First-principles data

| compound | space group | case | functional | remark | result | expt. |
|---|---|---|---|---|---|---|
| Ag | Fm-3m | (111) surface, 7.0 Å film | r2SCAN+SOC | - | surface energy σ 0.9 J/m^2 | Ag (Fm-3m): mean surface energy = 1.14 J/m² (crystal-vapor) |
| wurtzite GaAs | P63mc | - | GGA-PBE | - | volume per atom 24 A^3/atom | GaAs (F-43m): volume = 22.59 Å³/atom (diffraction) |
| ordered NaBr$_{0.5}$Cl$_{0.5}$ | P4/mmm, #123 | - | DFT-LDA | doubtful: it includes the strain energy of another functional's geometry | NaCl–NaBr mixing energy (Fm$\bar{3}$m endmembers as reference) 12.79 meV atom⁻¹ | - |
| ordered Mg$_{0.5}$Zn$_{0.5}$O | Cm, #8 | (010) slab, 4.9 Å slab | GGA-PBEsol | - | surface energy σ 1.3 J/m^2 | - |
| ordered Zr$_{0.5}$Ti$_{0.5}$N | P$\bar{6}$m2, #187 | neutral Ti monovacancy (V$_{Ti}$), calculated in a cell of 36 atoms | optB88-vdW | - | DOS within ~0.4 eV of E$_{F}$ 0.318 states/eV per atom | - |
| hafnium(IV) selenide | P$\bar{3}$m1, #164 | Zr-for-Hf substitution (Zr$_{Hf}$), -1.5% (0001) epitaxial strain, dopant fraction 1/9 | PBE+D3(BJ) | - | energy of substitution 0.0 eV | - |
| SnGeSi$_{8}$C$_{10}$ | Pm, #6 | - | GGA-PBEsol | - | directionally averaged hole effective mass (harmonic mean) 0.615 m_0; SnSi$_{4}$C$_{5}$–GeSi$_{4}$C$_{5}$ mixing energy (R3m endmembers as reference) 0.610 meV atom⁻¹ | - |
| InAl$_{2}$Sc$_{5}$N$_{8}$ | Cmm2, #35 | - | AM05 | doubtful: it includes the strain energy of another functional's geometry | Sc$_{5}$Al$_{3}$N$_{8}$–Sc$_{5}$In$_{3}$N$_{8}$ mixing energy (Cmm2 endmembers as reference) 30.87 meV atom⁻¹ | - |